[r²SCAN+U] triclinic Cu₇NiCr₈O₃₂ [#2]: enthalpy of formation = -1.4 eV per atom
[HSE06] orthorhombic Y₃NbO₇ [#20]: calculated smallest valence-to-conduction band separation at the same k-point = 4.74 eV, calculated Eg (with SOC) = 4.52 eV, ρ_calc = 5.38 g/cc, energy relative to the most stable decomposition products = 5 meV/atom
[RPBE] Ca3InO [Pm-3m], (100) surface (remark: on the Ca2O side of (100), with the saddle 0.22 eV below the gas): RPBE energy barrier for dissociative chemisorption of H₂O(g) = 0.00 eV
[HSE06] rosiaite-type CaSb₂O₆: calculated smallest valence-to-conduction band separation at the same k-point = 5.08 eV, calculated Eg (with SOC) = 4.79 eV [lab value: band gap = 5.0 eV (powder, optical)]
[r²SCAN+rVV10] tetragonal La₂Y₂O [#123]: magnetic moment per atom = 0.0 μ_B/atom
[r²SCAN+rVV10] tetragonal RbLaS₄ [#125], (001) surface plane: γ_surf = 0.5 J/m2
[r²SCAN+rVV10] orthorhombic Ca₃Pd₄Bi₈ [#55], interstitial B (Bᵢ): Eb of one added B atom = -1.88 eV, relaxation volume of one B interstitial = 16.6 Å³, net cell magnetic moment change ΔM for one added B atom = 0.00 μ_B
[HSE06] trigonal SrTiTeO₆ [#163]: calculated smallest valence-to-conduction band separation at the same k-point = 4.51 eV